DFT results

When KAg₂PS₄ (space group I4̄2m) (+2% (100) biaxial strain) is calculated with GGA-PBE, the theoretical Eg is 1.31 eV. As measured, unstrained KAg2PS4 (I-42m) has an optical gap of 2.92 eV (at an unstated temperature, from a Tauc plot).
When GaAl2BN4 (space group Pmm2) (at 2 GPa) is calculated with optB88-vdW, the theoretical minimum vertical band gap is 2.550 eV.
When Co₆Cu (space group R3̄m) is calculated with MEAM (force field), the cell volume per atom is 11.2 Å³/atom.
We ran GGA-PBE on LiFePO4 (space group R-3) (remark: not the ground state) and found that its ΔEf is -1.89 eV per atom. As measured, LiFePO4 (Pnma) has a formation enthalpy of -1616 kJ/mol, or -2.393 eV/atom (high-temperature drop calorimetry).